Simulation summary

Calculations on a Ca dopant on a Mg site in Rb2MgMnF6 (#225) (1 out of 4) with r2SCAN+rVV10 yield a net magnetic moment of the simulation cell (spin only) of 20 μ_B and a maximum site-projected spin moment of 4.446 μ_B.

Calculations on SrCO3 (Ama2) with MACE-MPA-0 (machine-learned potential) yield a Hill shear modulus of 17.72 GPa, an E_Hill of 47.48 GPa, a VRH Poisson's ratio of 0.339, a longitudinal wave velocity of the polycrystalline aggregate of 4.677 km/s, a polycrystalline shear wave velocity of 2.306 km/s and a θ_D from elastic constants of 314.6 K. In the lab, SrCO3 (Pnma) shows a shear modulus of 31 GPa (Brillouin scattering), a longitudinal speed of sound of 5.3 km/s (isotropic average from Brillouin elastic constants) and a transverse speed of sound of 2.8 km/s (isotropic average from Brillouin elastic constants).

Calculations on a neutral Sc-site vacancy in Sr3Sc2Cu2O5Se2 (#139) (28-atom host supercell, chemical potentials taken from the elemental phases) with r²SCAN yield a ΔE_f of 12.31 eV.

Calculations on a sheet of VSn2S2Se4 (#8) (thickness 1 layer) with rVV10 yield an average nearest-neighbor distance of 2.566 Å, a thickness t measured between outermost atomic centres of 3.358 Å, a lattice constant a of 3.694 Å and a b lattice parameter of 19.81 Å.

With r²SCAN, we obtain for a neutral Mg vacancy (11-fold site) in Mg4In2N (I41/amd) (28-atom cell) an average nearest-neighbor outward relaxation at the defect site of 0.159 Å and a displacement d_max of the most displaced host atom of 0.159 Å.

Calculations on a (10-10) film of MnNi5 (~7 Å slab cut parallel to {11-20} of the hexagonal parent structure, with Pt occupying the outermost Ni sites) with HISS (remark: doubtful) yield a vacuum work function of 4.86 eV.

With HSE, we obtain for Sb substituting for Se in TiSn3S6Se2 (C2) (1 in 4) a calculated widest band gap in the vicinity of the Fermi level of 0.224 eV and a calculated gap between the highest occupied and lowest unoccupied levels of 0.000 eV.

Calculations on a (100)-oriented Cs2SbOF5 surface (#107) (12.6 Å thick layer) with r²SCAN yield a calculated band gap of 3.85 eV.

With r2SCAN+D3(BJ), we obtain for a sheet of AgHS (#39) (2 ML) a cleaving energy of 0.34 J/m^2.

With GGA-PBEsol, we obtain for Sc2MoO6 (#136) a formation enthalpy of -2.89 eV atom⁻¹.

With GGA-PBEsol, we obtain for Hf2FeCo3Ni3 (#1) a formation enthalpy of -0.34 eV atom⁻¹.

Calculations on a (010)-oriented CoPd2 surface (#71) (9.2 Å thick layer) with GGA-PBEsol yield a net magnetic moment μ of 0.90 μB/atom.